Computed values

As measured, unstrained Ti2N (P42/mnm) has a density of 4.91 g/cm³ (X-ray density). As measured, unstrained Ti2N (δ', I41/amd) has a = 4.144, c = 8.787 Å. At the DFT-r2SCAN level, delta′-dititanium nitride (I41/amd) (+1% (001) biaxial strain) shows a lattice constant a of 4.170 Å, a lattice constant c of 8.801 Å, a density of 4.763 g/cm³, a mean distance to the nearest neighbour of 2.039 Å, a shortest distance from N to its first shell of neighbours of 2.039 Å and a longest distance from N to its first shell of neighbours of 2.091 Å.
According to DFT-r2SCAN, CoFeSrSi2 (I-4m2) has a lattice constant a of 3.975 Å, a lattice constant c of 10.58 Å, a density of 5.134 g/cm³, a mean distance to the nearest neighbour of 2.438 Å, a shortest distance from Co to its first shell of neighbours of 2.237 Å and a longest distance from Co to its first shell of neighbours of 2.237 Å.
At the DFT-r2SCAN level, Al3InSb4 (Pmm2) (-1.6% [100] uniaxial strain) shows a lattice constant a of 4.361 Å, a lattice constant b of 8.874 Å, a lattice constant c of 6.307 Å, a density of 4.645 g/cm³, a mean distance to the nearest neighbour of 2.686 Å and a shortest distance from Al to its first shell of neighbours of 2.666 Å.
Measurements on ZrSi (Cmcm) find a = 3.764, b = 9.917, c = 3.748 Å (diffraction, on the paper's own axes). Measurements on ZrSi (B27 orthorhombic, Pnma) find a density of 5.56 g/cm³. According to DFT-r2SCAN, β-zirconium monosilicide (Cmcm) has a lattice constant a of 3.768 Å, a lattice constant b of 9.946 Å, a lattice constant c of 3.761 Å, a density of 5.623 g/cm³ and a mean distance to the nearest neighbour of 2.591 Å.
At the DFT-HSE06 level, In3GaSeS3 (Pm) shows a lattice constant a of 5.079 Å, a lattice constant b of 3.913 Å, a lattice constant c of 10.37 Å, a density of 4.750 g/cm³, a mean distance to the nearest neighbour of 2.473 Å and a β of the conventional cell of 90.18 °.
Experiment gives BiMgK (P4/nmm) at ambient pressure a = 4.881, c = 8.382 Å. At the DFT-r2SCAN level, BiMgK (P4/nmm) (P = 4 GPa) shows a lattice constant a of 4.714 Å, a lattice constant c of 7.976 Å, a density of 5.104 g/cm³, a mean distance to the nearest neighbour of 3.092 Å, a shortest distance from K to its first shell of neighbours of 3.449 Å and a longest distance from K to its first shell of neighbours of 3.671 Å.
In the lab, unstrained BaSi2 (cubic SrSi2 type, P4332) shows a = 6.715 Å (metastable phase). In the lab, unstrained BaSi2 (orthorhombic BaSi2 type, Pnma) shows a density of 3.68 g/cm³. At the DFT-HSE06 level, cubic barium disilicide (+1% (111) biaxial strain) shows a lattice constant a of 6.753 Å, a density of 4.174 g/cm³, a mean distance to the nearest neighbour of 2.764 Å, a shortest distance from Si to its first shell of neighbours of 2.447 Å, a longest distance from Si to its first shell of neighbours of 2.467 Å and a strain normal to the (111) plane of -0.389 %.
According to DFT-PBEsol, Al3P2As (Imm2) (+0.5% biaxial strain in the (100) plane) has a lattice constant a of 3.903 Å, a lattice constant b of 11.80 Å, a lattice constant c of 5.562 Å, a density of 2.823 g/cm³, a mean distance to the nearest neighbour of 2.387 Å and a shortest distance from P to its first shell of neighbours of 2.376 Å.
In the lab, PtCoO2 (R-3m) shows a = 2.82, c = 17.8 Å (delafossite). At the DFT-r2SCAN level, PtCoO2 (R-3m) shows a lattice constant a of 2.822 Å, a lattice constant c of 17.80 Å, a density of 11.61 g/cm³, a mean distance to the nearest neighbour of 1.921 Å, a shortest distance from Co to its first shell of neighbours of 1.894 Å and a longest distance from Co to its first shell of neighbours of 1.894 Å.
According to DFT-HSE06, CoAuNa2O4 (Cm) (+0.75% (100) biaxial strain) has a lattice constant a of 5.636 Å, a lattice constant b of 3.702 Å, a lattice constant c of 11.16 Å, a density of 5.221 g/cm³, a mean distance to the nearest neighbour of 1.981 Å and a shortest distance from Na to its first shell of neighbours of 2.330 Å.
At the DFT-r2SCAN level, MgRb2GeTe4 (I-42m) shows a lattice constant a of 8.907 Å, a lattice constant c of 7.238 Å, a density of 4.501 g/cm³, a mean distance to the nearest neighbour of 2.895 Å, a shortest distance from Mg to its first shell of neighbours of 2.838 Å and a longest distance from Mg to its first shell of neighbours of 2.838 Å.
When Pt2Ta (Cmcm) is measured, a = 8.403, b = 4.785, c = 4.744 Å (diffraction, on the paper's own axes). According to DFT-r2SCAN, Pt2Ta (Cmcm) has a lattice constant a of 8.435 Å, a lattice constant b of 4.809 Å, a lattice constant c of 4.767 Å, a density of 19.62 g/cm³, a mean distance to the nearest neighbour of 2.718 Å and a shortest distance from Pt to its first shell of neighbours of 2.718 Å.
At the DFT-r2SCAN level, AuV8 (I4/mmm) shows a lattice constant a of 8.923 Å, a lattice constant c of 3.086 Å, a density of 8.170 g/cm³, a mean distance to the nearest neighbour of 2.538 Å, a shortest distance from V to its first shell of neighbours of 2.452 Å and a longest distance from V to its first shell of neighbours of 3.114 Å.
According to DFT-r2SCAN, Ca3As2P (P-62m) has a lattice constant a of 7.780 Å, a lattice constant c of 5.848 Å, a density of 3.262 g/cm³, a mean distance to the nearest neighbour of 2.705 Å and a mean distance from Ca to its 6 nearest neighbours of 2.992 Å.
Experimentally, AgAlS2 (chalcopyrite, I-42d) has a density of 3.94 g/cm³. According to DFT-r2SCAN, silver aluminum sulfide (R-3m) has a lattice constant a of 3.525 Å, a lattice constant c of 21.83 Å, a density of 4.219 g/cm³, a mean distance to the nearest neighbour of 2.369 Å, a shortest distance from Al to its first shell of neighbours of 2.405 Å and a longest distance from Al to its first shell of neighbours of 2.405 Å.
According to DFT-PBEsol, AlCoSi (P21/m) has a lattice constant a of 4.538 Å, a lattice constant b of 3.852 Å, a lattice constant c of 4.835 Å, a density of 4.729 g/cm³, a mean distance to the nearest neighbour of 2.304 Å and a β of the conventional cell of 108.7 °.
At the DFT-HSE06 level, Ge5SSeTe3 (Cm) (-1% (001) biaxial strain) shows a lattice constant a of 7.523 Å, a lattice constant b of 4.019 Å, a lattice constant c of 16.72 Å, a density of 5.659 g/cm³, a mean distance to the nearest neighbour of 2.655 Å and a shortest distance from Te to its first shell of neighbours of 2.791 Å.
When CdTe (F-43m) is measured, a = 6.482 Å (zinc blende) and the density is 5.86 g/cm³ (300 K). According to DFT-r2SCAN, cadmium telluride has a lattice constant a of 6.558 Å, a density of 5.652 g/cm³, a mean distance to the nearest neighbour of 2.840 Å, a shortest distance from Te to its first shell of neighbours of 2.840 Å and a longest distance from Te to its first shell of neighbours of 2.840 Å.
At the DFT-r2SCAN level, CaNaRb2F6 (Fm-3m) (P = 6 GPa) shows a lattice constant a of 8.505 Å, a density of 3.757 g/cm³ and a mean distance to the nearest neighbour of 2.288 Å.
According to r²SCAN+D3(BJ), Pt4S5Se3 (Pm) has a lattice constant a of 6.259 Å, a lattice constant b of 3.613 Å, a lattice constant c of 10.39 Å, a density of 8.320 g/cm³, a mean distance to the nearest neighbour of 2.415 Å and a β of the conventional cell of 90.16 °.
According to HSE06+D3, Ga2TeS4 (C2/m) has a lattice constant a of 12.27 Å, a lattice constant b of 3.707 Å, a lattice constant c of 9.355 Å, a density of 3.820 g/cm³, a mean distance to the nearest neighbour of 2.311 Å and a β of the conventional cell of 126.1 °.
According to DFT-HSE06, Sr2CdAsSb (Cmc21) (+0.5% biaxial strain in the (010) plane) has a lattice constant a of 4.611 Å, a lattice constant b of 17.06 Å, a lattice constant c of 8.076 Å, a density of 5.062 g/cm³, a mean distance to the nearest neighbour of 2.938 Å and a shortest distance from Cd to its first shell of neighbours of 2.746 Å.
At the DFT-r2SCAN level, NiV3Ta2 (R-3m) shows a lattice constant a of 4.902 Å, a lattice constant c of 12.41 Å, a density of 11.06 g/cm³ and a mean distance to the nearest neighbour of 2.600 Å.
According to DFT-r2SCAN, CsInBr2 (R-3m) (+2.25% biaxial strain in the (0001) plane) has a lattice constant a of 5.066 Å, a lattice constant c of 23.05 Å, a density of 3.963 g/cm³, a mean distance to the nearest neighbour of 3.445 Å, a shortest distance from In to its first shell of neighbours of 3.386 Å and a longest distance from In to its first shell of neighbours of 3.386 Å.